TlNaSe₂ (R-3m) by PBEsol => V/N 25.0 A^3/atom
cubic Laves phase Pd₂Ca by r2SCAN => V/N 18.8 A^3/atom
HfSiC2 (R3m), +2% uniaxial strain along [0001] by optB88-vdW => V/N 13.3 A^3/atom
gamma-CuBr (F-43m), at 1 GPa by PBE => V/N 23.0 A^3/atom; vs experimental value: CuBr (F-43m) at ambient pressure: volume 23.03 Å³/atom (diffraction)
fluorite CaF₂, at 2 GPa by r2SCAN => V/N 13.2 A^3/atom; vs experimental value: CaF2 (Fm-3m) at ambient pressure: volume 13.58 Å³/atom (diffraction)
ordered W₀.₆Mo₀.₄ (I4/mmm) by revPBE => V/N 16.2 A^3/atom
CsCl-type MgPd (Pm-3m) by PBEsol => V/N 15.5 A^3/atom; vs experimental value: volume 15.78 Å³/atom (diffraction)
ZnTe (F-43m), at 0.5 GPa by PBEsol => V/N 27.6 A^3/atom; vs experimental value: ZnTe (F-43m) at ambient pressure: volume 28.22 Å³/atom (diffraction)
PdS (P6₃/mmc) by PBEsol => V/N 15.7 A^3/atom; vs experimental value: PdS (P42/m): volume 17.07 Å³/atom (diffraction)
rhombohedral TiBaO₃ (R3m), +1% biaxial strain in the (0001) plane by r2SCAN => V/N 13.2 A^3/atom; vs experimental value: unstrained TiBaO3 (R3m): volume 12.85 Å³/atom (diffraction)
hexagonal CdTe by bond-order (force field) => V/N 34.1 A^3/atom; vs experimental value: CdTe (F-43m): volume 34.01 Å³/atom (diffraction)
CaMgO₂ (R-3m) by LDA => V/N 11.0 A^3/atom
AlSb (F-43m) by LDA => V/N 28.4 A^3/atom; vs experimental value: volume 28.86 Å³/atom (diffraction)
AlB₂N₂P (I-4m2), -1.2% biaxial strain in the (001) plane by PBEsol => V/N 9.2 A^3/atom
BiLi₆Sb (Pmmn), 2 + 2 superlattice by r2SCAN => V/N 18.0 A^3/atom
Al₃Ir (P6₃/mmc), -3% biaxial strain in the (0001) plane by PBEsol => V/N 14.5 A^3/atom